{"formula": "HgPbTe2", "sg": "C2/m", "case": "-1.6% (010) biaxial strain", "xc": "PBEsol", "V/N [Å³/atom]": 30}
{"formula": "In8N3As4Bi", "sg": "P3m1", "xc": "PET-OMAD-S (machine-learned potential)", "V/N [Å³/atom]": 24}
{"formula": "FeMnNb", "sg": "Imma", "case": "uniaxially strained by +2% along [100]", "xc": "r²SCAN", "V/N [Å³/atom]": 13}
{"formula": "C14H10", "sg": "P21", "case": "at 3 GPa", "xc": "optB88-vdW", "V/N [Å³/atom]": 8, "expt.": "C14H10 (P21) at ambient pressure: volume 10.09 Å³/atom (diffraction)"}
{"formula": "Ga2CuMg6", "sg": "P-62m", "xc": "PBEsol", "V/N [Å³/atom]": 19}
{"formula": "C18H12ClN3O3", "sg": "P-1", "case": "at 8 GPa", "xc": "r²SCAN+D3(BJ)", "V/N [Å³/atom]": 8, "expt.": "C18H12ClN3O3 (P-1) at ambient pressure: volume 10.51 Å³/atom (293 K, diffraction)"}
{"formula": "Sn2PbCaTe4", "sg": "Cmmm", "xc": "PET-OMAD-S (machine-learned potential)", "V/N [Å³/atom]": 32}
{"formula": "Sn2Pd5Ag5", "sg": "Pmm2", "case": "Pmm2 ordered phase, 17% dissimilar pairs", "xc": "MACE-MPA-0 (machine-learned potential)", "V/N [Å³/atom]": 18}
{"formula": "wurtzite-derived Mg2PN3", "case": "+1.2% (100) biaxial strain", "xc": "r²SCAN", "V/N [Å³/atom]": 11, "expt.": "unstrained Mg2PN3 (Cmc21): volume 10.87 Å³/atom (diffraction)"}
{"formula": "Y2LaB6", "sg": "R-3m", "case": "+2% (0001) biaxial strain", "xc": "PET-OMat-S (machine-learned potential)", "V/N [Å³/atom]": 13}
{"formula": "Ni2RhW", "sg": "I4/mmm", "case": "-1% (100) biaxial strain", "xc": "r²SCAN", "V/N [Å³/atom]": 12}
{"formula": "Mo2NiPt", "sg": "Pmm2", "case": "at 2 GPa", "xc": "r²SCAN+SOC", "V/N [Å³/atom]": 14}
{"formula": "Al3Ga2P2As3", "sg": "Cm", "xc": "PBEsol", "V/N [Å³/atom]": 22}
{"formula": "rock-salt titanium carbide", "sg": "Fm-3m", "xc": "MEAM (force field)", "V/N [Å³/atom]": 11, "expt.": "volume 10.13 Å³/atom (diffraction)"}
{"formula": "Cs6OSe2", "sg": "P-3m1", "case": "at 1 GPa", "xc": "PET-OMAD-S (machine-learned potential)", "V/N [Å³/atom]": 35}
{"formula": "SnHgCu2S4", "sg": "I-42m", "case": "at 8 GPa", "xc": "PET-OMAD-S (machine-learned potential)", "V/N [Å³/atom]": 19}
{"formula": "MgPb3Se4", "sg": "R-3m", "xc": "PET-OMAD-S (machine-learned potential)", "V/N [Å³/atom]": 26}
{"formula": "W2S3Se", "sg": "R3m", "xc": "rVV10", "V/N [Å³/atom]": 19}
{"formula": "Ta6ON5", "sg": "I4/mmm", "xc": "r²SCAN", "V/N [Å³/atom]": 13}
{"formula": "C16H48Ge4Al2P2", "sg": "P-1", "xc": "rVV10", "V/N [Å³/atom]": 10}
{"formula": "Mn6O", "sg": "P-31m", "xc": "TM", "V/N [Å³/atom]": 10}
{"formula": "Cu2LiSbSe4", "sg": "I-42m", "xc": "r²SCANh", "V/N [Å³/atom]": 23}
{"formula": "GaCdAgTe2Se", "sg": "Cc", "case": "+1.5% (100) biaxial strain", "xc": "MACE-MPA-0 (machine-learned potential)", "V/N [Å³/atom]": 32}
{"formula": "palladosilicide (palladium silicide)", "case": "-3% (11-20) biaxial strain", "xc": "HSE06", "V/N [Å³/atom]": 14, "expt.": "unstrained Pd2Si (P-62m): volume 13.94 Å³/atom (diffraction)"}